Formula	Symmetry	Case	experimental value	Theory	Volume per atom [Å^3/atom]
ZrSi₆	#63	-	-	r²SCAN	19.4
CaMnBeP2	P21/m	-	-	r²SCAN	17.8
V₆InSn	#51	-	-	r²SCAN	15.7
PbZr3O2	Pc	-	-	r2SCAN+rVV10	17.3
BaLaCoGa6	F-43m	-	-	r²SCAN	21.0
Sb₂Te₃	#62	-	Sb2Te3 (R-3m): volume = 31.24 Å³/atom (diffraction)	optB88-vdW	34.5
Ti3CSb	Pnma	-	-	r2SCAN+rVV10	15.0
Zn₃AlAs₃	#8	treated as non-magnetic	-	r2SCAN+rVV10	20.7